At the DFT (LDA) level, hexagonal boron nitride (P-6m2) (+2% biaxial strain in the (0001) plane, other dimensions held) (remark: without LO-TO splitting) shows a top optical phonon of 1289 cm-1. Experimentally, unstrained BN (hexagonal, AA' stacking, P63/mmc) has a highest zone-centre phonon of 1366 cm⁻¹ (Raman spectroscopy).

At the DFT (LDA) level, a 2D sheet of titanium(IV) selenide (remark: without LO-TO splitting) shows a top optical phonon of 314 cm-1.